zinc-blende MgSe (F-43m) was studied in PBEsol, where its computed energy band gap equals 2.52 eV. Measurements on it find a band gap of 4.05 eV (zinc blende, 300 K).
Within HSEsol, a sheet of BiTeI (P3m1) (1 layer) is found to have a computed energy band gap of 2.18 eV. Measurements on bulk BiTeI (P3m1) find an optical gap of 0.45 eV (295 K, indirect edge, includes energy of participating phonon, absorption edge).
Within PBEsol, AsO8PSc2 (I-4m2) is found to have a computed energy band gap of 4.12 eV.
The (110) surface of zinc-blende ZnS (F-43m) (17.1 Å film) was studied in GLLB-SC, where its computed energy band gap equals 4.01 eV. Experimentally, bulk ZnS (sphalerite, F-43m) has a band gap of 3.6 eV (at Γ).
CaO6SrZr2 (Amm2) was studied in HSE06, where its computed energy band gap equals 5.17 eV.
Within HSE03, Li3AgCl3Br (I4mm) is found to have a computed energy band gap of 3.60 eV.
Within PBE, a (11-20) film of AsP (about 9 Å thick, with Si for the outermost As) is found to have a computed energy band gap of 0.00 eV.
The (0001) surface of beta-Si3N4 (P63/m) (4.4 Å film) was studied in HSE06@PBE, where its computed energy band gap equals 2.62 eV. In experiments on bulk Si3N4 (amorphous), the band gap is 5.0 eV (298 K).
Ba2MnSnO6 (P-3m1) was studied in HSE06 (remark: doubtful: the k-points may have missed a band edge, or a crossing of bands), where its computed energy band gap equals 3.81 eV.
The (001) surface of alpha-Sr2VO4 (I4/mmm) (12.6 Å film) was studied in PBEsol, where its computed energy band gap equals 0.00 eV. In the lab, Sr2VO4 (I4/mmm) shows a band gap of 0.2 eV (film, optical conductivity).
Within PBE, the (100) surface of Fe2CoNi (I-4m2) (3.5 Å film) is found to have a computed energy band gap of 0.00 eV.
Within rSCAN, AsPSc2 (P4/mmm) is found to have a computed energy band gap of 0.00 eV.
Within PBEsol, Cd2HgMgS2Te2 (Cm) (remark: doubtful: the gap is so narrow that the bands may be crossed or inverted) is found to have a computed energy band gap of 0.06 eV.
The (001) facet of alpha-Ge (slab thickness 7.1 Å, H-passivated) was studied in PBEsol, where its computed energy band gap equals 1.47 eV.
Within PBE0@PBE, Al4As4GaInSb2 (Cm) is found to have a computed energy band gap of 2.12 eV.
Within LDA, a free-standing 2D crystal of 3R-GaSe (N = 2 layers) is found to have a computed energy band gap of 1.30 eV. When GaSe (R3m) is measured, the band gap is 3.5 eV (film, doped, 1 layer, 77 K, Scanning tunnelling spectroscopy).
The (010) surface of TiPdSi2 (Pmc21) (9.5 Å film) was studied in r2SCAN, where its computed energy band gap equals 0.00 eV.
Within PBE0@PBE, the (010) facet of S2Zr (P2_1/c) (slab thickness = 6.3 Å) is found to have a computed energy band gap of 2.49 eV. In experiments on bulk S2Zr (1T, P-3m1), the band gap is 1.7 eV.
Within LDA, the (001) facet of beta-BMo (slab thickness = 7.7 Å) is found to have a computed energy band gap of 0.00 eV. When bulk BMo (β, Cmcm) is measured, the band gap is 0 eV (metallic, no gap).
PtSe4Sn (P2/m) was studied in rev-vdW-DF2, where its computed energy band gap equals 0.00 eV.
Within r2SCAN+rVV10, ReS2Te2W (Pm) is found to have a computed energy band gap of 0.00 eV.
Within HSE06@PBE, the (001) facet of rock-salt OZn (Fm-3m) (slab thickness = 12.8 Å) is found to have a computed energy band gap of 2.55 eV. Experiment gives bulk OZn (adamantine, P63mc) a band gap of 3.3 eV (300 K).
Within GLLB-SC, AgFSeSr (P4/nmm) is found to have a computed energy band gap of 2.37 eV.
Within HSE06, the (10-11) surface of Mg3P2 (P-3m1) (12.5 Å film) is found to have a computed energy band gap of 2.13 eV. In experiments on bulk Mg3P2 (Ia-3), the band gap is 1.6 eV (approximate value).
A free-standing 2D crystal of AsB (P3m1) (N = 2 layers) was studied in PW91, where its computed energy band gap equals 0.64 eV. Measurements on bulk AsB (zincblende, F-43m) find a band gap of 1.82 eV.
A free-standing 2D crystal of MoReS3Se (Pm) (N = 3 layers) was studied in rVV10, where its computed energy band gap equals 0.00 eV.
The (11-20) facet of CNNbV (P3m1) (slab thickness = 8.7 Å) was studied in PBEsol, where its computed energy band gap equals 0.00 eV.
Within HSE06, the (11-20) facet of Al2NP (R3m) (slab thickness = 5.2 Å) is found to have a computed energy band gap of 1.66 eV.
Within r2SCAN, PtS2Se2Sn (Pm) is found to have a computed energy band gap of 0.43 eV.
Within GLLB-SC, a sheet of HfZrS4 (C2/m) (1 layer) is found to have a computed energy band gap of 2.24 eV.
Within rSCAN, the (010) surface of Pt2GeSi (P21/m) (5.5 Å film) is found to have a computed energy band gap of 0.00 eV.
A sheet of Cr2ICl2Br3 was studied in r2SCAN, where its computed energy band gap equals 1.95 eV.